Computed values

K3MoO4 (P21/m) was studied in r²SCAN+U (remark: the magnetic order is undecided), where its magnetic moment per atom equals 0.12 μB/atom.
Within r²SCAN, Nb3V3Si2 (R32) is found to have a highest magnetic moment on any atom of 0.50 Bohr magnetons, a Js of 0.20 T, an absolute DOS spin polarization at EF of 55 % and an E(lowest non-FM order) − E(FM) of 16.5 meV per magnetic atom.
Within r²SCAN, half-Heusler MnPtSn is found to have a V/N of 19.9 A^3/atom. Experimentally, it has a volume of 20.47 Å³/atom (diffraction).
Within r²SCAN, Y3Ta3OsIr4PtSb6 (P-62m) is found to have a magnetic moment per atom of 0.00 μB/atom.
Li6La4Se7 (R-3m) was studied in r²SCAN+rVV10, where its ΔHf equals -1.81 eV atom⁻¹.
Within GGA-PBEsol, ZrN (P63/mmc) is found to have a density of 7.41 g/cc, an E_hull (compound itself excluded from the hull) of 50 meV per atom and a DOS at EF of 0.26 per eV per atom. Experimentally, ZrN (cubic, Fm-3m) has a density of 7.3 g/cm³ (293 K).
ordered Sn0.5Ge0.5Se (R3m) was studied in r²SCAN+rVV10, where its density equals 5.79 g/cc, its E_hull (compound itself excluded from the hull) equals 64 meV per atom and its cohesive energy (E_coh) equals 3.53 eV atom⁻¹.
trirutile MgSb2O6 (temperature: 300) was studied in HSE, where its κL along c at 300 K (HSE06, phonon BTE) equals 32.20 W/(m·K).
Within r²SCAN+rVV10, the (01-12) face of Bi2Hg3O6 (R-3c) (remark: perhaps lowered by a distortion) is found to have an E_surf of 0.35 J/m².
PrLuTeO6 (I4) was studied in r²SCAN0, of the electrons alone, at long wavelengths, where its index of refraction equals 1.712 and its double refraction equals 0.119.
LiSbO3 (Pnna) was studied in HSE, where its calculated minimum vertical gap between the valence and conduction bands equals 4.28 eV and its calculated Eg^SOC equals 4.29 eV.
Within r²SCAN, BiScS3 (Pnma) is found to have a shear elastic modulus of 34 GPa and a Young modulus of 87 GPa.